DFT results

Compound & Symmetry & experiment & Theory & Bulk modulus [GPa] \\
\hline
YTiPO & P4/nmm & - & PBEsol & 99 \\
ZnPbSn$_2$Te$_4$ & P2/m & - & PBEsol & 49 \\
Al$_4$GaN$_5$ & R-3m & - & PBEsol & 257 \\
LiPtH & P4/mmm & - & HSE06 & 110 \\
NaMgBN$_2$ & I-4m2 & - & PBEsol & 71 \\
W$_2$TaMo$_3$ & P4mm & - & PBEsol & 283 \\
RbCrSe$_2$ & I-4m2 & - & PBEsol & 31 \\
CsRbS$_2$ & Imm2 & - & PBEsol & 15 \\
Ca$_2$MgPAs & Cmc2$_1$ & - & PBEsol & 50 \\
Y$_2$In$_3$Al$_3$ & Pmmm & - & HSE06 & 66 \\
NaN$_3$ (sodium azide) & I4/mcm & NaN3 (C2/m): bulk modulus 17.56 GPa (equation of state) & vdW-DF-cx & 31 \\
Tl3SO4F & P-43m & - & SevenNet-l3i5 (machine-learned potential) & 28 \\